tetragonal CaFeAgSi2 (I-4m2) was studied in PBEsol+SOC (remark: not the ground state), where its magnetic moment equals 0.4 μB/atom.
Within AM05, Co3Pt (I4/mmm) is found to have a density of states within about 0.2 eV of the Fermi level of 1.086 states/eV per atom, a spin polarisation near the Fermi level of -73.78 % and a largest spin moment on one atom of 1.830 μB.
Within HSE06+D3, tetragonal CHN (I4mm) (P = 1 GPa) is found to have an electron effective mass of 0.93 m_e.
SrCaSn2O6 (P4/mmm) was studied in MACE-MPA-0 (machine-learned potential) (remark: without LO-TO splitting), where its highest zone-center phonon equals 773 cm-1.
Within r2SCAN, NiCu5 (R32) is found to have a density of 9.264 g/cm³, a mean distance to the nearest neighbour of 2.503 Å, a lattice constant a of 4.341 Å, a lattice constant c of 12.40 Å and a mean distance from the Ni site to its 12 nearest neighbours of 2.514 Å.
Within TASK, triclinic C12H12N2Te2 (P-1) (P = 2 GPa) is found to have a calculated smallest direct gap of 1.778 eV.
Within r2SCAN, RuAl3 (P63/mmc) (+2% biaxial strain in the (11-20) plane) is found to have a lattice constant a of 4.256 Å, a lattice constant c of 8.107 Å, a density of 4.833 g/cm³, a mean distance to the nearest neighbour of 2.549 Å, a shortest distance from Ru to its first shell of neighbours of 2.430 Å and a longest distance from Ru to its first shell of neighbours of 2.862 Å.
tetragonal Ta2MnPd9 (I4/mmm) was studied in r2SCAN (remark: not the ground state), where its magnetic moment equals 0.4 μB/atom.
rhombohedral LiRhSi2O6 (R3) was studied in HSE06, where its electron effective mass equals 2.33 m_e.
Within SevenNet-0+D3(BJ) (machine-learned potential), CaC2 (I4/mmm) is found to have a volume of 16 Å³/atom. In experiments on CaC2 (P-1), the volume is 16.32 Å³/atom (diffraction).
rhombohedral Ge3Si13 (R3m) was studied in PBEsol, where its calculated band gap equals 0.4 eV.
tetragonal Ta3Pb (I-42m) (under biaxial strain of -4.5% in the (110) plane) was studied in HISS, where its calculated band gap equals 0.0 eV. In experiments on unstrained Ta3Pb (Pm-3n), the band gap is 0 eV (a metal, no gap).
Within r2SCAN+rVV10, LiMgPdSn-type CrFeCoGe (under biaxial strain of -1.6% in the (001) plane) is found to have a mean in-plane stress, positive in tension of -2.007 GPa.
Within N12-SX, monoclinic IrPd2NiSi4 (Pm) is found to have a density of states within about 0.2 eV of the Fermi level of 0.167 states/eV per atom.
Within PET-OMat-S (machine-learned potential), hcp Co (P63/mmc) is found to have a lowest optical phonon at the zone centre (negative if imaginary) of 153.9 cm⁻¹.
tetragonal Rb2TlCl5 (I4mm) was studied in LDA, where its elastic constant C11 equals 29.17 GPa, its elastic constant C12 equals 21.42 GPa, its elastic constant C13 equals 19.29 GPa, its elastic constant C33 equals 19.46 GPa and its elastic constant C44 equals -129.7 GPa.
Within HSE06, orthorhombic TbCuC2 (Amm2) is found to have a magnetic moment of 1.5 μB/atom.
monoclinic AuZnI3 (C2/m) (constrained to the InZnI3 lattice) was studied in rev-vdW-DF2 (remark: doubtful: a control may not isolate what it is meant to, or may not be quite as described), where its calculated band gap equals 2.1 eV.
Within r2SCAN, AgSe (I4/m) (+1.2% uniaxial strain along [001]) is found to have a volume of 25 Å³/atom.
Within PBEsol, orthorhombic Y2FeC (Immm) (in the ferromagnetic phase) is found to have a lattice constant a of 3.497 Å, a lattice constant b of 3.647 Å, a lattice constant c of 12.60 Å, a density of 5.076 g/cm³ and a mean distance to the nearest neighbour of 2.113 Å.
Within MS0, cubic ScAgIn2 (Fm-3m) is found to have a volume of 21 Å³/atom.
Within rev-vdW-DF2, NbMo3SSe7 (Pm) is found to have a volume of 20 Å³/atom.
Within HSE06, tetragonal TaPd6Al (P4/mmm) (+2% uniaxial strain parallel to [001]) is found to have a density of states within about 0.2 eV of the Fermi level of 0.104 states/eV per atom.
Sc2SbSe (R-3m) was studied in r2SCAN+SOC, where its density of states within about 0.2 eV of the Fermi level equals 0.477 states/eV per atom and its mean Fermi velocity equals 5.016 10⁵ m/s.